First-principles data

1. PbBa₃O₄ (space group Amm2): SevenNet-0 (machine-learned potential) mean atomic volume 21.5 Å3/atom
2. KLiTlP (space group R3m): CAM-B3LYP mean atomic volume 26.7 Å3/atom
3. AgGe₂Te₃ (space group C2/c): DFT-r2SCAN mean atomic volume 25.6 Å3/atom
4. BaCaRuAlO6 (space group F-43m): SevenNet-l3i5 (machine-learned potential) (remark: not the ground state) mean atomic volume 12.0 Å3/atom
5. CuBiBaTe₃ (space group Cmcm): DFT-r2SCAN mean atomic volume 32.3 Å3/atom
6. ReWNb₂S₈ (space group Amm2): r2SCAN+rVV10 mean atomic volume 18.4 Å3/atom
7. C₁₀H₁₈Br₂N₄S₂Sn (space group P1̄), -2.4% [010] uniaxial strain: rVV10 (remark: doubtful: the cells may differ in a second way, such as a distortion that only some of them made, so their differences needn't come from the stated change) mean atomic volume 11.1 Å3/atom [lab value: unstrained C10H18Br2N4S2Sn (P-1): volume = 11.75 Å³/atom (293 K, diffraction)]
8. Al₆O (space group R3̄m): MACE-MPA-0 (machine-learned potential) mean atomic volume 21.7 Å3/atom
9. CrV₄S₄ (space group I4/m): MACE-MPA-0 (machine-learned potential) mean atomic volume 13.8 Å3/atom
10. SnCu₅Si (space group P4/mmm): PET-OMat-S (machine-learned potential) mean atomic volume 14.3 Å3/atom
11. In2AlGa2P4As (space group Cm): DFT-r2SCAN mean atomic volume 22.8 Å3/atom
12. Sc3CoSn3Ge2 (space group P-62m): PET-OMat-S (machine-learned potential) mean atomic volume 20.1 Å3/atom